| compound | symmetry | case | functional | remark | result | experiment |
|---|---|---|---|---|---|---|
| cubic AlN | Pa-3 | - | PBEsol | - | mh* (harmonic average over directions) 0.761 m₀; Voigt–Reuss–Hill shear modulus 116.0 GPa; Young's modulus E in the Hill approximation 289.2 GPa; elastic modulus C11 381.0 GPa; elastic modulus C12 94.45 GPa | AlN (P63mc): shear modulus = 131 GPa (ceramic, average over several tests, plate impact tests); AlN (hexagonal, P63mc): Young's modulus = 345 GPa |
| rhombohedral Ga2AlBAs4 | R3m | - | PET-OMat-S (machine-learned potential) | - | formation energy per atom -0.1 eV per atom | - |
| CuGaO2 | Cmc21 | +1.5% biaxial strain in the (001) plane | PBE | - | DOS near EF (about ±0.2 eV) 0.354 states/eV per atom | - |
| HfZrSe2Te2 | - | sheet | PBE | - | formation energy per atom -1.1 eV per atom | - |
| orthorhombic Sc2YGaAs4 | Pmmm | at 5 GPa | PBEsol | - | volume per atom 20 Å³ per atom | - |
| rhombohedral SiSn | R-3m | - | revPBE | - | volume per atom 28 Å³ per atom | - |
| rhombohedral Cd2SSe | R3m | +3% biaxial strain in the (0001) plane, other dimensions held | PBEsol | - | ⟨dNN⟩ 2.592 Å; shortest bond length from S to its first coordination sphere 2.553 Å; maximum distance from S to its first-shell neighbors 2.607 Å | - |
| tetragonal SiO2 | I4_1/amd | - | MACE-MPA-0+D3(BJ) (machine-learned potential) | - | volume per atom 9 Å³ per atom | SiO2 (P3121): volume = 12.56 Å³/atom (diffraction) |
| cubic ZrIr4Zn | F-43m | - | SevenNet-l3i5 (machine-learned potential) | without LO-TO splitting | highest phonon wavenumber at q = 0 (without LO–TO splitting) 238 1/cm | - |
| monoclinic SnSe2O6 | P2_1/c | - | SevenNet-l3i5 (machine-learned potential) | - | volume per atom 16 Å³ per atom | - |
| corundum-type Mg4Ta2O9 | - | -1.2% biaxial strain in the (11-20) plane | PBEsol | - | volume per atom 11 Å³ per atom | unstrained Mg4Ta2O9 (P-3c1): volume = 10.82 Å³/atom (diffraction) |
| Ni3Sn4 | C2/m | at 3 GPa | SevenNet-0 (machine-learned potential) | - | volume per atom 18 Å³ per atom | Ni3Sn4 (C2/m) at ambient pressure: volume = 17.86 Å³/atom (diffraction) |
| YScAuGa | P-43m | +1.6% biaxial strain in the (001) plane, other dimensions held | PBEsol | - | E(ε) − E(0) 5.637 meV/atom; average of the two in-plane principal stresses (tension taken as positive) 2.863 GPa | - |
| hexagonal Y2GaAlO6 | P-6m2 | - | PBEsol | - | calculated density 5.136 g/cm³; ⟨dNN⟩ 1.959 Å; lattice parameter a 3.477 Å; c-axis lattice parameter 11.44 Å; average Y-site bond length (6 nearest neighbors) 2.249 Å | - |
| cubic AuMnSn | F-43m | - | r²SCAN | - | DOS near EF (about ±0.2 eV) 0.276 states/eV per atom; average vF 9.496 10⁵ m/s; degree of spin polarisation around EF 23.90 %; maximum local spin moment 4.219 μB | ordered moment = 3.8 μB (for Mn) |
| D03 Fe3Ga | - | spins ferromagnetic | LDA (VWN) | - | magnetic moment 1.4 μB/atom | - |
| trigonal Al2PAs | P3m1 | - | GW (G0W0@LDA) | - | calculated energy gap 2.2 eV | - |
| layered LiCoO2 | R-3m | +2% biaxial strain in the (0001) plane | PBE | without LO-TO splitting | highest phonon wavenumber at q = 0 (without LO–TO splitting) 553 1/cm | unstrained LiCoO2 (rhombohedral layered, R-3m): highest zone-centre phonon = 595 cm⁻¹ (Raman spectroscopy) |
| trigonal Na4PNF2 | P3m1 | at 3 GPa | LDA | - | DOS near EF (about ±0.2 eV) 0.164 states/eV per atom | - |
| rhombohedral WMoZn12 | R-3m | -4.5% biaxial strain in the (0001) plane | MACE-MPA-0 (machine-learned potential) | - | E(ε) − E(0) 62.59 meV/atom; average of the two in-plane principal stresses (tension taken as positive) -14.87 GPa | - |
| cubic Ag2NiSn | F-43m | on the lattice of Cu2NiSn | PBEsol | - | DOS near EF (about ±0.2 eV) 0.320 states/eV per atom; average vF 10.08 10⁵ m/s; maximum local spin moment 0.000 μB | - |
| Nb2O5 | Pmmn | -1% biaxial strain in the (010) plane | PBEsol | - | lattice parameter a 3.779 Å; lattice parameter b 13.01 Å; c-axis lattice parameter 3.904 Å; calculated density 4.600 g/cm³; ⟨dNN⟩ 1.863 Å; shortest bond length from O to its first coordination sphere 1.799 Å | unstrained Nb2O5 (phase not stated): density = 4.5 g/cm³ |
| orthorhombic KO3Cl | Pnma | - | PBEsol | - | lattice parameter a 13.33 Å; lattice parameter b 5.599 Å; c-axis lattice parameter 4.626 Å; calculated density 2.358 g/cm³; ⟨dNN⟩ 1.758 Å | a = 13.368, b = 5.582, c = 4.65 Å (296 K, diffraction, on the paper's own axes); KO3Cl (monoclinic, P21/m): density = 2.32 g/cm³ (specific gravity) |
| monoclinic TaSnSe4 | P2/m | +4.5% uniaxial strain along [001], other dimensions held | LDA | - | calculated energy gap 0.0 eV | - |